r2SCAN+rVV10 run on Mg2TeI2(0001) (#166) finished: ionization energy = 5.8 eV
r2SCAN meta-GGA run on Yb3Sn5 intermetallic (#63), (110) face finished: surface energy = 0.7 J/m2
r2SCANh run on calcium lanthanum tantalum oxide Ca2LaTaO6 (#7) finished: static dielectric constant = 27; vs measured: Ca2LaTaO6 (P21/c): static permittivity = 23 (ceramic, at microwave frequency)
HSE06 hybrid DFT run on neodymium neptunium oxide Nd6NpO12 (#148) (remark: 4f levels left out) finished: calculated least direct gap = 3.70 eV
r2SCAN meta-GGA run on Ba2ZnSi2O7 (#15) finished: net magnetic moment = 0.0 μB/atom
HSE06 hybrid DFT run on yttrium silver nitride Y3AgN (#74) finished: free path beyond which half of the heat is carried at 300 K by the Boltzmann equation in HSE06 = 9.8 nm, share of the heat-carrying phonons' scattering that is by four-phonon collisions at 300 K by the Boltzmann equation in HSE06 = 9.5 %
Boltzmann equation in r2SCAN+U run on magnesium vanadium oxide MgV2O5 (#63) (remark: without scattering by spins) finished: ratio of the best direction's lattice thermal conductivity to the worst's at 300 K by the Boltzmann equation in r2SCAN+U = 1.50, lattice thermal conductivity in its worst direction at 300 K by the Boltzmann equation in r2SCAN+U = 4.82 W/(m K), mean lattice thermal conductivity at 300 K by the Boltzmann equation in r2SCAN+U = 6.32 W/(m K)
GGA-PBEsol run on Pb3GeO5 (#4) finished: formation energy = -1.4 eV/atom
r2SCAN meta-GGA run on K4GaAl2Si3O12Br (#9) finished: volume = 18 Å³/atom
the Boltzmann equation for a metal (r2SCAN, scaled by Ziman's formula, with PBEsol's spin-orbit correction) run on L12 TiPt3 (#221) finished: phonon-limited resistivity at 77 K by Ziman's formula = 3.31 μΩ cm
r2SCAN0 run on Ba2CuScO4 (P4/mmm) finished: electronic permittivity = 3.89, lowest optical vibration at Γ = 82 cm⁻¹, highest vibration at Γ, with the longitudinal shift = 745 cm⁻¹
r2SCAN meta-GGA run on Nd3AgSiSe7 (#173) finished: density = 6.17 g/cm³, energy above competing phases = -37 meV/atom
GGA-PBEsol run on kotulskite (palladium monotelluride) (#194) finished: formation energy = -0.4 eV/atom; vs measured: formation enthalpy = -39 kJ/mol (298 K)
r2SCAN+rVV10 run on PbS (Pnma) finished: volume = 26 Å³/atom; vs measured: PbS (Fm-3m): volume = 25.91 Å³/atom (150 K, diffraction)
r2SCAN+rVV10 run on Li2SrGeTe4 (#121) finished: calculated band gap = 0.3 eV
AMSET without the carriers' screening of phonons (r2SCAN's bands fitted to HSE06's, with spin-orbit coupling) run on Cd5TeS4 (#119) finished: mobility of electrons at 600 K by AMSET = 102 cm²/(V s), peak power factor with electrons at 600 K by AMSET = 3.6 μW/(cm K²), Seebeck coefficient with 10¹⁹ electrons per cm³ at 600 K by AMSET = -166 μV/K, peak figure of merit with electrons at 600 K for an assumed lattice = 0.18, mobility of electrons at 600 K by AMSET along the second-best axis = 103 cm²/(V s), rate at which polar phonons scatter electrons in the pure crystal at 600 K = 96.7 per ps